LaYAl2O6 (space group I-42m, no. 121), uniaxial strain ∥ [100]: +1.6%, transverse dimensions constant by HSE06@PBE → calculated lowest direct band-gap energy E_dir 5.468 eV
Ga5AlN6 (space group Cm, no. 8), under 2.5 GPa by PBE → calculated lowest direct band-gap energy E_dir 2.151 eV
rock-salt silver monochloride, -3% (111) biaxial strain, out-of-plane dimension fixed by GW (G₀W₀@PBE) → calculated lowest direct band-gap energy E_dir 4.668 eV [measured: unstrained AgCl (Fm-3m): smallest direct gap = 5.1 eV (roughly, at an unstated temperature, from the absorption edge)]
rock-salt ytterbium(II) telluride, lattice fixed to that of EuTe by HSE06 (remark: 4f levels left out) → calculated lowest direct band-gap energy E_dir 3.321 eV
TlInClBr (space group P4mm, no. 99), +1% [001] uniaxial strain by LDA → calculated lowest direct band-gap energy E_dir 1.046 eV
scandium(III) nitride (space group P63mc, no. 186), lattice fixed to that of GaN by HSEsol → calculated lowest direct band-gap energy E_dir 4.292 eV [measured: unstrained ScN (rock-salt, Fm-3m): smallest direct gap = 2.1 eV]
WMoO6 (space group P4/mmm) by PBEsol+U → calculated lowest direct band-gap energy E_dir 0.355 eV
Sn2BiSb3Te8 (space group Cm, no. 8) by r2SCAN → calculated lowest direct band-gap energy E_dir 0.298 eV
RbCdF3 (space group Pm-3m), -2.25% biaxial strain in the (110) plane by HSE06@PBE → calculated lowest direct band-gap energy E_dir 6.638 eV
InGaAl4As6 (space group C222, no. 21) by HSE06@PBE → calculated lowest direct band-gap energy E_dir 1.932 eV
HfSnS4 (space group P-3m1) by HSE06 → calculated lowest direct band-gap energy E_dir 2.455 eV
In2PAs (space group Pm), -0.5% biaxial strain in the (001) plane by PBEsol (remark: doubtful: the gap is so narrow that the bands may be crossed or inverted) → calculated lowest direct band-gap energy E_dir 0.023 eV